DFT results

Experiment gives Li2CaSiO4 (I-42m) a volume of 10.33 Å³/atom (diffraction). lithium calcium orthosilicate [I-42m] was studied in MACE-MPA-0 (machine-learned potential), where its volume equals 10.7 Å³/atom.

Measurements on C (Fd-3m) at ambient pressure find a volume of 5.67 Å³/atom (293 K, diffraction). diamond (carbon) (pressure: 10 GPa) was studied in PET-OMAD-S (machine-learned potential), where its volume equals 5.5 Å³/atom.

Measurements on CdTe (F-43m) at ambient pressure find a volume of 34.01 Å³/atom (diffraction). zinc-blende cadmium(II) telluride [F-43m] (pressure: 4 GPa) was studied in SevenNet-0 (machine-learned potential), where its volume equals 33.2 Å³/atom.

Experiment gives CsH (Fm-3m) a volume of 32.40 Å³/atom (diffraction). rock-salt caesium hydride was studied in DFT-PBEsol, where its volume equals 30.7 Å³/atom.